## In2GaAlS6 [C2/c], (110) surface, 8.3 Å film
PBEsol results
theoretical VBM–CBM gap: 1.7 eV

## Zr3NbCo8 [R3m], Ta substituting for Zr (next to 12 Co, 1 Nb and 3 Zr), 11.1% Ta
r²SCAN results
lattice parameter a: 4.799 Å
lattice constant c: 23.50 Å
mean dopant-site bond length (CN = 16): 2.824 Å
relative change in volume per atom: -0.641 %

## InCuNi4 [F-43m], Zn replacing Ni, sublattice concentration 1/16
MACE-MPA-0 (machine-learned potential) results
remark: not the ground state
ΔE_sub: -0.3 eV

## SnCdNaKS4 [C2]
PBEsol results
remark: doubtful: it relaxed to a cell whose proportions differ from the given one's by over 8%
E_onset (α = 10 μm⁻¹): 2.895 eV
power reflection coefficient at 589 nm: 20.46 %
n at 589 nm: 2.650
extinction coefficient at 589 nm: 0.056
n at 193 nm: 1.984
extinction coefficient at 193 nm: 1.594

## GaPdZr2 [P4/mmm], (110)-oriented surface, 8.5 Å slab
r2SCAN+SOC results
DOS within ~0.2 eV of EF: 0.992 states/eV per atom

## MoO3 [Pnna], neutral Mo vacancy, 32 atoms per supercell
HSE06 results
theoretical max. energy gap near EF: 1.676 eV
theoretical gap between the highest occupied and lowest unoccupied levels: 1.532 eV
observed: undoped MoO3 (orthorhombic alpha-MoO3, Pnma): band gap 3.2 eV

## InSc5Y2N8 [P4/mmm], neutral N vacancy (next to 2 In, 2 Sc and 2 Y), 32-atom supercell, referenced to the pure elements
PET-OMAD-S (machine-learned potential) results
formation enthalpy: 2.2 eV

## Ru3Co3Ge2Si [P-62m]
HISS results
remark: doubtful: the cell isn't fully relaxed
atomic volume: 13 Å3/atom